Simulation summary

Crystal  Space group  Case  measured  Method  Incompressibility [GPa]
PdAgF4  C2/m  -  -  PET-OMat-S (machine-learned potential)  54
CdGeAs2  P-4m2  -  CdGeAs2 (I-42d): bulk modulus 69.9 GPa (from the measured elastic constants of Hailing et al. 1982)  PET-OMat-S (machine-learned potential)  50
Co5CuGa4  P4/mmm, No. 123  -  -  PET-OMat-S (machine-learned potential)  172
Ra2Sr2SiGe  P-4m2, No. 115  with the lattice vectors of Ba2Sr2SiGe  -  PET-MAD-S 1.6 (machine-learned potential)  33